Calculated properties

Task: estimate the PBEsol result for Sr2BiFeO6 [Fm-3m, No. 225] (remark: not the ground state; doubtful).
Answer: v_L (polycrystal) 5.037 km s⁻¹, v_t (polycrystal) 2.114 km s⁻¹ and elastic-constant Debye temperature T_D 300.2 K

Task: estimate the PET-OMAD-S (machine-learned potential) result for ordered Al0.25In0.75N [Pm-3m, No. 221].
Answer: v_L (polycrystal) 6.707 km s⁻¹, v_t (polycrystal) 3.870 km s⁻¹ and elastic-constant Debye temperature T_D 563.6 K

Task: estimate the MACE-MPA-0 (machine-learned potential) result for antiperovskite Cr3GaN.
Answer: v_L (polycrystal) 6.609 km s⁻¹, v_t (polycrystal) 3.251 km s⁻¹ and elastic-constant Debye temperature T_D 486.0 K

Q: What does LDA give for L12 LaSn3 [Pm-3m]?
A: The v_L (polycrystal) is 3.807 km s⁻¹, the v_t (polycrystal) is 2.093 km s⁻¹ and the elastic-constant Debye temperature T_D is 234.7 K.
In experiments on LaSn3 (Pm-3m), the Debye temperature is 205 K (calorimetric, experimental value quoted from Bucher et al.).

Q: What does rigid-ion Morse (force field) give for Mg4GeSiO8 [F-43m]?
A: The v_L (polycrystal) is 8.730 km s⁻¹, the v_t (polycrystal) is 4.816 km s⁻¹ and the elastic-constant Debye temperature T_D is 740.7 K.

Q: What does PET-OMat-S (machine-learned potential) give for γ-CuBr?
A: The v_L (polycrystal) is 3.460 km s⁻¹, the v_t (polycrystal) is 1.556 km s⁻¹ and the elastic-constant Debye temperature T_D is 183.3 K.
Experimentally, it has a longitudinal speed of sound of 3.33 km/s (single crystal, low temperature, resonant Brillouin scattering) and a Debye temperature of 207 K (300 K).

Q: What does PBEsol give for wurtzite AlN?
A: The v_L (polycrystal) is 10.54 km s⁻¹, the v_t (polycrystal) is 6.059 km s⁻¹ and the elastic-constant Debye temperature T_D is 915.6 K.
Measurements on AlN (P63mc) find a longitudinal speed of sound of 11 km/s, a transverse speed of sound of 6333 m/s (wurtzite) and a Debye temperature of 1150 K (wurtzite).

Task: estimate the PBE result for CoCu [P-6m2, No. 187].
Answer: v_L (polycrystal) 5.325 km s⁻¹, v_t (polycrystal) 2.689 km s⁻¹ and elastic-constant Debye temperature T_D 397.9 K

Q: What does CHGNet 0.3.0 (machine-learned potential) give for fluorite-type AuGa2?
A: The v_L (polycrystal) is 2.851 km s⁻¹, the v_t (polycrystal) is 0.639 km s⁻¹ and the elastic-constant Debye temperature T_D is 80.11 K.
In experiments on it, the Debye temperature is 192 K (calorimetric, specific heat at 1.4-4.2 K).

Q: What does CHGNet 0.3.0 (machine-learned potential) give for MnTe [Fm-3m]?
A: The v_L (polycrystal) is 2.913 km s⁻¹, the v_t (polycrystal) is 1.621 km s⁻¹ and the elastic-constant Debye temperature T_D is 187.0 K.
Experiment gives MnTe (hexagonal, P63/mmc) a longitudinal speed of sound of 3.32 km/s (306 K, in 40 kOe magnetic field), a transverse speed of sound of 1.83 km/s (81 K, in 40 kOe magnetic field) and a Debye temperature of 160 K.

Q: What does PET-MAD-S 1.6 (machine-learned potential) give for antiperovskite La3InC?
A: The v_L (polycrystal) is 4.339 km s⁻¹, the v_t (polycrystal) is 2.433 km s⁻¹ and the elastic-constant Debye temperature T_D is 264.7 K.

Q: What does PET-OMat-S (machine-learned potential) give for B2 TiNi [Pm-3m, No. 221]?
A: The v_L (polycrystal) is 5.504 km s⁻¹, the v_t (polycrystal) is 2.236 km s⁻¹ and the elastic-constant Debye temperature T_D is 316.0 K.
Experiment gives TiNi (P21/m) a Debye temperature of 356.5 K (polycrystal, calorimetric, relaxation calorimetry).

Q: What does GFN1-xTB (tight binding) give for InGa3N4 [Pm-3m]?
A: The v_L (polycrystal) is 5.524 km s⁻¹, the v_t (polycrystal) is 3.149 km s⁻¹ and the elastic-constant Debye temperature T_D is 457.7 K.

Q: What does CHGNet 0.3.0 (machine-learned potential) give for cubic perovskite PbSnO3 [Pm-3m]?
A: The v_L (polycrystal) is 4.881 km s⁻¹, the v_t (polycrystal) is 2.507 km s⁻¹ and the elastic-constant Debye temperature T_D is 346.5 K.

Q: What does PET-OMat-S (machine-learned potential) give for IrCuAl [F-43m]?
A: The v_L (polycrystal) is 4.004 km s⁻¹, the v_t (polycrystal) is 0.564 km s⁻¹ and the elastic-constant Debye temperature T_D is 77.37 K.

Q: What does SevenNet-0 (machine-learned potential) give for MgZnGa4O8 [F-43m, No. 216]?
A: The v_L (polycrystal) is 6.719 km s⁻¹, the v_t (polycrystal) is 3.427 km s⁻¹ and the elastic-constant Debye temperature T_D is 517.1 K.